First-principles data

GGA-PBEsol run on UPtP₂ (P4/nmm) finished: net moment = 0.2 μB/atom
PET-OMat-S (machine-learned potential) run on BaHgP (P6₃/mmc) (remark: doubtful: it relaxed to a cell whose proportions differ from the given one's by over 8%) finished: elastic constant C11 = 34.67 GPa, elastic constant C12 = 49.59 GPa, elastic constant C13 = 20.90 GPa, elastic constant C33 = 49.01 GPa, elastic constant C44 = 17.39 GPa
MS-B86bl run on Gd₂AgZn (P4/mmm) finished: calculated band gap = 0.0 eV
GGA-PBEsol run on MgNiC2O6 (R-3) (remark: without LO-TO splitting) finished: top optical phonon = 1436 cm-1
SCAN run on iridium (Ir), +1.5% shear strain between [110] and [001] finished: calculated band gap = 0.0 eV; vs observed: unstrained Ir (fcc, Fm-3m): band gap = 0 eV (a metal, no gap)
GGA-PBEsol run on NiSnPd₃Al (P6̄m2) finished: volume = 15 Å³/atom
PET-MAD-S 1.6 (machine-learned potential) run on Sc3SiN2 (P63/mmc), at 6 GPa finished: volume = 13 Å³/atom
r²SCAN run on Li₂CuIn (F4̄3m) finished: density of states within about 0.2 eV of the Fermi level = 0.307 states/eV per atom, mean Fermi velocity = 10.47 10⁵ m/s
PET-OMat-S (machine-learned potential) run on CsVS₂O₈ (C2/m) finished: lowest optical phonon at the zone centre (negative if imaginary) = 50.68 cm⁻¹
MACE-MPA-0 (machine-learned potential) run on Ga₂AlAs₃ (Cmc2₁), Cmc21 order with 33% unlike pairs finished: shear modulus (Hill average) = 32.76 GPa, Young's modulus (Hill average) = 85.31 GPa, Poisson's ratio (Hill average) = 0.302, Vickers hardness (empirical estimate) = 4.946 GPa, longitudinal speed of sound in a polycrystal = 5.022 km/s, transverse speed of sound in a polycrystal = 2.674 km/s
vdW-DF-cx+U run on BaCoSeSO₈ (Cm), spins up-up-down finished: largest spin moment on one atom = 2.795 μB
r²SCAN run on Hf₄Al₃ (P6/mmm) finished: lattice constant a = 5.325 Å, lattice constant c = 5.404 Å, density = 9.946 g/cm³, mean distance to the nearest neighbour = 2.761 Å, shortest distance from Hf to its first shell of neighbours = 2.596 Å, longest distance from Hf to its first shell of neighbours = 3.337 Å; vs observed: a = 5.334, c = 5.429 Å (powder), density = 9.844 g/cm³ (X-ray)
PET-MAD-S 1.6 (machine-learned potential) run on ZnIn₂SnN₄ (Pm) finished: lowest optical phonon at the zone centre (negative if imaginary) = 84.16 cm⁻¹
GGA-PBEsol run on URhP₂ (P4/nmm) finished: volume = 16 Å³/atom
HSE06+D3(BJ) run on Ti₂VSSe₅ (P3m1) finished: calculated band gap = 0.0 eV
HSE06+D3(BJ) run on sodium hydroselenide (NaHSe) (Ama2) (remark: doubtful: it includes the strain energy of another functional's geometry) finished: energy of formation = -0.7 eV/atom; vs observed: NaHSe (II, R-3m): formation enthalpy = -27.8 kcal/mol